First-principles data

Formula  Symmetry  Case  Method  Theoretical band gap Eg [eV]  experiment
ZrZn₃Cs₂F₁₂  R-3m, rhombohedral  +2.4% (0001) biaxial strain  hybrid DFT (HSE06)  6.0  -
anatase (TiO₂)  -  [001] axis strained uniaxially by -1%  GW (G0W0@PBE)  3.6  unstrained TiO2 (anatase, I41/amd): band gap = 3.3 eV (powder, UV-vis diffuse reflectance)
ordered Sn₀.₅Ge₀.₄Si₀.₁  Cm, monoclinic  -  DFT-LDA  0.0  -
LiZn7  P-6m2  -  DFT (r2SCAN)  0.0  -